Simulation summary

HSE06 predicts that rhombohedral SrCs₂Se₂O₈ [No. 166] has an enthalpy of formation of -1.59 eV atom⁻¹.
LDA predicts that monoclinic Al₂InSc₃N₆ [No. 6] has a computed width of the largest electronic gap close to EF of 0.970 eV and a computed occupied-unoccupied gap of 0.970 eV.
HSE06 gives the (010) surface of orthorhombic Al₅Co₆Nb [No. 65] (12.2 Å film) (remark: doubtful) a work function φ of 4.64 eV.
MACE-MPA-0 (machine-learned potential) predicts that TlSe-type thallium monosulfide has an atomic volume of 28.1 Å³/atom. When it is measured, the volume is 25.76 Å³/atom (diffraction).
HSE06 predicts that the (010) surface of Ga4Se3Te3 [Cm] (4.0 Å film) has a mean nearest-neighbour distance of 2.401 Å, a separation of the film's two opposite outermost atomic planes of 3.664 Å and a closest atom–atom distance of 2.306 Å.
PBEsol gives a substitutional Cr impurity at the Mo site (next to 3 Se and 3 Te) in a sheet of MoTaSe₃Te (1 in 6) (remark: doubtful) a total spin moment per cell of 0.171 Bohr magnetons and a largest atomic spin magnetic moment of 0.551 Bohr magnetons.
r2SCAN gives the (10-10) surface of hexagonal La₃CSb [No. 194] (6.0 Å film) a specific surface energy of 0.58 J m-2.
HSE06 gives neutral interstitial Ir in tetragonal Ir₅Sc₂P₂ [No. 123] (36-atom cell, from the pure elements) (remark: doubtful: it includes the strain energy of another functional's geometry) an E_f of 4.01 eV.
r2SCAN+D3(BJ) predicts that the (110) surface of tetragonal Nb₂Ti₂ZrN₅ [No. 107] (4.4 Å film) has a work function φ of 2.64 eV.
HSE06 gives the (010) surface of Cu2HgSiSeTe3 [Cm] (8.5 Å film) (remark: doubtful: the cells may differ in a second way, such as a distortion that only some of them made, so their differences needn't come from the stated change) a specific surface energy of 0.35 J m-2.
PBEsol gives the (110) surface of triclinic CoPdAg₂F₆ [No. 2] (12.8 Å film) a magnetic moment per atom of 0.30 μB/atom.
LDA (VWN) predicts that LiAg2Cl3 [I4/mmm] has a computed electronic band gap of 1.09 eV.